Within PBE, the (100) facet of FeCl2 (space group P42/mnm, no. 136) (t_film = 8.9 Å) (remark: not the ground state) is found to have a mean nearest-neighbour (NN) spacing of 2.416 angstrom, a slab thickness d between the centres of the outermost atoms of 8.337 angstrom and a shortest interatomic distance of 2.377 angstrom.

Within rigid-ion Morse (force field), BaSr2Ti3O9 (space group P3m1) (remark: doubtful) is found to have an isotropic shear modulus μ (Hill approximation) of 92.43 GPa, a VRH Young's modulus of 234.0 GPa, an ω_max(Γ) of the simulation cell of 787.6 cm^-1, a ΔH_mix relative to BaTiO3 (R3m) and SrTiO3 (R3m) of 3.460 meV/atom, a Poisson's ratio (Voigt–Reuss–Hill average) of 0.266 and a polycrystalline longitudinal elastic wave velocity vl of 7.331 km/s.

The (110) facet of AlSb (space group F-43m, no. 216) (t_film = 6.5 Å) was studied in HSE06, where its conduction band minimum below the vacuum level equals 4.72 eV. As measured, it has an electron affinity of 3.65 eV (single crystal, (110) face, photoelectric threshold minus gap).

Within PBEsol, the (100) facet of Ru5Rh2 (space group C2/m, no. 12) (t_film = 8.8 Å) is found to have a work function of 4.87 eV.

Within LDA, InGaO3 (space group R-3, no. 148) is found to have a lattice constant a of 5.196 angstrom, a c of 13.98 angstrom, a density of 7.089 g/cm³, a mean nearest-neighbour (NN) spacing of 1.971 angstrom and a shortest interatomic distance of 1.941 angstrom.

The (100) facet of In3NPAs (space group Imm2, no. 44) (t_film = 4.0 Å) was studied in revTPSS, where its computed lowest direct band-gap energy E_dir equals 0.454 eV.

A neutral Ga vacancy (site 3 of 4) in Ga4TeSeS2 (space group P3m1) (32-atom cell) was studied in optB86b-vdW (remark: doubtful: the moment doesn't fit the electron count, so bands are partly filled on this k-mesh), where its computed largest energy gap near the Fermi level equals 0.537 eV and its computed gap between the highest occupied and lowest unoccupied levels equals 0.000 eV.

A S_Br center in Ti2N2ClBr (space group Pmm2, no. 25) (1 out of 4) was studied in r2SCAN (remark: doubtful: the moment doesn't fit the electron count, so bands are partly filled on this k-mesh), where its total spin moment per cell equals 0.750 μB and its largest atomic spin magnetic moment equals 0.298 μB.

LiPO2H2 (space group C2/m, no. 12) was studied in PBE+D3(BJ), where its cell volume per atom equals 12.1 Å^3/atom. Measurements on LiPO2H2 (C2/m) find a volume of 12.86 Å³/atom (293 K, diffraction).

Within PBE, a Te_Se center (site 3 of 3) in a sheet of Hf2SnS3Se3 (1 out of 9) is found to have an E_vac − E_VBM of 5.78 eV.

The (111) facet of Ti3Ag (space group Pm-3m, no. 221) (t_film = 7.0 Å) was studied in r2SCAN, where its surface energy per unit area equals 1.87 J/m2.

Within PBEsol+D3(BJ), a N_O center in alpha-quartz SiO2 (space group P3221, no. 154) (1 out of 18) is found to have a total spin moment per cell of 1 μB and a largest atomic spin magnetic moment of 0.283 μB.